Q: What does rVV10 give for PdSe (space group R-3m, #166)?
A: The bulk modulus is 63 GPa.

Task: estimate the r2SCAN result for In2Au3Pd2 (space group C2/m, #12).
Answer: bulk modulus 134 GPa

Q: What does PBEsol give for Al2Ni4TiSc (space group P-6m2, #187)?
A: The bulk modulus is 147 GPa.

Task: estimate the PBEsol result for RbAg2PS4 (space group I-42m).
Answer: bulk modulus 46 GPa

Task: estimate the LDA result for AlGaNi2Mn2Ti2 (space group P-4m2, #115).
Answer: bulk modulus 206 GPa

Task: estimate the PET-OMat-S (machine-learned potential) result for C40 NbSi2.
Answer: bulk modulus 171 GPa
Experiment gives it a bulk modulus of 191.5 GPa (single crystal, resonant ultrasound spectroscopy).

Task: estimate the MACE-MPA-0+D3(BJ) (machine-learned potential) result for NbLi3SeTe3 (space group R3m, #160).
Answer: bulk modulus 15 GPa

Q: What does LDA give for VS2H (space group R3m) (on the lattice of NbS2H)?
A: The bulk modulus is 26 GPa.

Q: What does PBEsol give for VTlF6 (space group R-3, #148) (using the TlCrF6 cell parameters)?
A: The bulk modulus is 42 GPa.

Task: estimate the PET-OMAD-S (machine-learned potential) result for Hg3PI3 (space group Pm, #6).
Answer: bulk modulus 17 GPa

Q: What does PET-OMat-S (machine-learned potential) give for VCsS2O8 (space group C2/m, #12)?
A: The bulk modulus is 32 GPa.

Q: What does PET-OMat-S (machine-learned potential) give for PdMo5TiTa (space group Immm, #71)?
A: The bulk modulus is 210 GPa.